DFT results

Si3C in Imm2, orthorhombic by GFN1-xTB (tight binding) (remark: without LO-TO splitting) → highest Γ-point phonon frequency 557 cm⁻¹
Co2HfSi2 in I4/mmm, tetragonal, under biaxial strain of +2% in the (110) plane by HISS (remark: without LO-TO splitting) → highest Γ-point phonon frequency 503 cm⁻¹
BaAgPO4 in I-4, tetragonal by r2SCAN+D3(BJ) (remark: without LO-TO splitting) → highest Γ-point phonon frequency 1011 cm⁻¹
Zn4SeS2Te in Cm, monoclinic, under uniaxial strain of +3.6% in the [100] direction by r2SCAN meta-GGA (remark: without LO-TO splitting) → highest Γ-point phonon frequency 285 cm⁻¹
1T-tin diselenide, under 1 GPa by r2SCAN+D3(BJ) (remark: without LO-TO splitting) → highest Γ-point phonon frequency 252 cm⁻¹
Li2TlAlSe4 in I-4, tetragonal, under biaxial strain of -3% in the (001) plane by r2SCAN meta-GGA (remark: without LO-TO splitting) → highest Γ-point phonon frequency 390 cm⁻¹
ScBr2I in C2/m, at 2 GPa by rVV10 (remark: without LO-TO splitting) → highest Γ-point phonon frequency 267 cm⁻¹
H4SnNCl3 in R3, rhombohedral, under 4.5 GPa by r2SCAN+D3(BJ) (remark: without LO-TO splitting) → highest Γ-point phonon frequency 3422 cm⁻¹
MgLa2InN in P4/mmm, tetragonal by GGA-PBEsol (remark: without LO-TO splitting) → highest Γ-point phonon frequency 333 cm⁻¹
PbWF6 in Fm-3m, cubic by DFT-LDA (remark: without LO-TO splitting) → highest Γ-point phonon frequency 635 cm⁻¹
barium tritelluride in P-42_1m, tetragonal by GGA-PBEsol (remark: without LO-TO splitting) → highest Γ-point phonon frequency 145 cm⁻¹
BaCu2Sn2 in C2/m, monoclinic by WC (remark: without LO-TO splitting) → highest Γ-point phonon frequency 207 cm⁻¹
TiNbRh2Pt2Zn2 in C222 by r2SCAN meta-GGA (remark: without LO-TO splitting) → highest Γ-point phonon frequency 277 cm⁻¹
Sr2LaNbO6 in I4/m, tetragonal by HSE06 hybrid DFT (remark: without LO-TO splitting) → highest Γ-point phonon frequency 798 cm⁻¹
RuLiZn2 in P4/mmm, tetragonal by DFT-LDA (remark: without LO-TO splitting) → highest Γ-point phonon frequency 446 cm⁻¹
Ti2CSb in P6_3/mmc, hexagonal by HSE06 hybrid DFT (remark: without LO-TO splitting) → highest Γ-point phonon frequency 609 cm⁻¹
Ni3Sn4 in C2/m, monoclinic, under 20 GPa by r2SCAN meta-GGA (remark: without LO-TO splitting) → highest Γ-point phonon frequency 307 cm⁻¹
SrGaN in P4/nmm, tetragonal, under uniaxial strain of -1% in the [100] direction by GGA-PBEsol (remark: without LO-TO splitting) → highest Γ-point phonon frequency 679 cm⁻¹
In4GaP4As in I-4m2, at 2 GPa by PET-OMat-S (machine-learned potential) (remark: without LO-TO splitting) → highest Γ-point phonon frequency 336 cm⁻¹
CsLiCdS2 in I-4m2, tetragonal by GGA-PBEsol (remark: without LO-TO splitting) → highest Γ-point phonon frequency 330 cm⁻¹
BaSn2Te3 in P-3m1, trigonal by GGA-PBEsol (remark: without LO-TO splitting) → highest Γ-point phonon frequency 133 cm⁻¹
Y3Zr2N4 in P-3m1, trigonal by GGA-PBEsol (remark: without LO-TO splitting) → highest Γ-point phonon frequency 536 cm⁻¹
copper antimony ditelluride in Pnma, orthorhombic by PET-OMAD-S (machine-learned potential) (remark: without LO-TO splitting) → highest Γ-point phonon frequency 191 cm⁻¹
SrGa4O7 in C2/c, monoclinic, +1.6% [001] uniaxial strain, lateral dimensions fixed by GGA-PBEsol (remark: without LO-TO splitting) → highest Γ-point phonon frequency 793 cm⁻¹
L12 Pt3Sn in Pm-3m, +1% biaxial strain in the (111) plane, other dimensions held by GGA-PBEsol (remark: without LO-TO splitting) → highest Γ-point phonon frequency 167 cm⁻¹
Mo2SSe2Te in R3m, rhombohedral, under biaxial strain of -1.2% in the (0001) plane by MACE-MPA-0+D3(BJ) (machine-learned potential) (remark: without LO-TO splitting) → highest Γ-point phonon frequency 413 cm⁻¹
Ag2In2Se3S in Pm, monoclinic, under uniaxial strain of -1% in the [010] direction by PET-OMat-S (machine-learned potential) (remark: without LO-TO splitting) → highest Γ-point phonon frequency 317 cm⁻¹
rock-salt rubidium chloride by r2SCAN meta-GGA (remark: without LO-TO splitting) → highest Γ-point phonon frequency 119 cm⁻¹; vs experimental value: RbCl (Fm-3m): highest zone-centre phonon 118 cm⁻¹ (film, far-infrared transmission)
SrPb5Te6 in C2/m, monoclinic by PET-OMat-S (machine-learned potential) (remark: without LO-TO splitting) → highest Γ-point phonon frequency 115 cm⁻¹
TeBiI in P3m1, trigonal by r2SCAN+D3(BJ) (remark: without LO-TO splitting) → highest Γ-point phonon frequency 153 cm⁻¹; vs experimental value: highest zone-centre phonon 150 cm⁻¹ (trigonal layered ambient-pressure phase, single crystal, polarised Raman spectroscopy)
nitrogen in P-1, triclinic, under 2 GPa by HSE06+D3 (remark: doubtful: the differences between the cells may be largely numerical noise or rounding; without LO-TO splitting) → highest Γ-point phonon frequency 2561 cm⁻¹; vs experimental value: N2 (Pa-3) at ambient pressure: highest zone-centre phonon 2328 cm⁻¹ (Raman)
NaLi2Zr3Rh3Sn3 in Imm2, orthorhombic, under 3 GPa by r2SCAN meta-GGA (remark: without LO-TO splitting) → highest Γ-point phonon frequency 402 cm⁻¹